Calculated properties

Within rVV10, silver orthoperiodate (Ag₅IO₆) (R3̄c) is found to have a volume of 14.2 Å³ per atom. In experiments on it, the volume is 13.63 Å³/atom (diffraction).

potassium tetrasilicate (K₂Si₄O₉) (P6₃/m) was studied in r²SCAN+D3, where its volume equals 11.9 Å³ per atom. Experimentally, K2Si4O9 (P63/m) has a volume of 12.00 Å³/atom (diffraction).

CdCl2-type nickel iodide was studied in r²SCAN+rVV10, corrected for spin-orbit coupling, where its formation energy equals -0.32 eV per atom. Measurements on it find a formation enthalpy of -96.4 kJ/mol (at 298 K, from a review of thermodynamic data).

half-Heusler HfCoSb (F-43m) was studied in revPBE, where its isotropic shear modulus equals 79.6 GPa, its isotropic Young's modulus equals 199 GPa, its isotropic Poisson's ratio equals 0.253, its elastic constant C11 equals 261 GPa, its elastic constant C12 equals 71.3 GPa and its elastic constant C13 equals 71.3 GPa. In the lab, it shows a Young's modulus of 192 GPa (half-Heusler, polycrystal, spark plasma sintered, PEM).